RaNiO3 in P63/mmc, temperature: 300 by DFT-HSE06 => c-axis lattice thermal conductivity at 300 K from the Boltzmann transport equation with HSE06 58.85 W/mK
delafossite LaCuO₂ in R3̄m, no. 166, temperature: 300 by DFT-HSE06 => c-axis lattice thermal conductivity at 300 K from the Boltzmann transport equation with HSE06 25.46 W/mK
ZnSi₈S in R3m, no. 160, temperature: 300 by DFT-HSE06 => c-axis lattice thermal conductivity at 300 K from the Boltzmann transport equation with HSE06 8.25 W/mK
LiYF₄ in P4/nbm, no. 125, temperature: 300 by DFT-HSE06 => c-axis lattice thermal conductivity at 300 K from the Boltzmann transport equation with HSE06 4.45 W/mK; vs lab value: LiYF4 (I41/a): thermal conductivity 7.2 W/(m K) (along c, 300 K)
NaCuO₂ in Cmcm, no. 63, temperature: 300 by DFT-HSE06 => c-axis lattice thermal conductivity at 300 K from the Boltzmann transport equation with HSE06 15.48 W/mK
ScAlF₆ in R3̄, no. 148, temperature: 300 by DFT-HSE06 => c-axis lattice thermal conductivity at 300 K from the Boltzmann transport equation with HSE06 5.85 W/mK
SnGeO₄ in Cmmm, no. 65, temperature: 300 by DFT-HSE06 => c-axis lattice thermal conductivity at 300 K from the Boltzmann transport equation with HSE06 40.22 W/mK
CuBe₂AlS₄ in I4̄, no. 82, temperature: 300 by DFT-HSE06 => c-axis lattice thermal conductivity at 300 K from the Boltzmann transport equation with HSE06 14.85 W/mK
BaCu₂GeO₄ in I4₁/acd, no. 142, temperature: 300 by DFT-HSE06 => c-axis lattice thermal conductivity at 300 K from the Boltzmann transport equation with HSE06 2.05 W/mK
Cs₂SrGeO₄ in P2₁/c, no. 14, temperature: 300 by DFT-HSE06 => c-axis lattice thermal conductivity at 300 K from the Boltzmann transport equation with HSE06 0.68 W/mK
Si₅C₂N₄ in P31m, no. 157, temperature: 300, grain: 20 by DFT-HSE06 => c-axis lattice thermal conductivity at 300 K from the Boltzmann transport equation with HSE06 228.08 W/mK
La₄Ti₃O₁₂ in R3̄, no. 148, temperature: 300 by DFT-HSE06 => c-axis lattice thermal conductivity at 300 K from the Boltzmann transport equation with HSE06 2.35 W/mK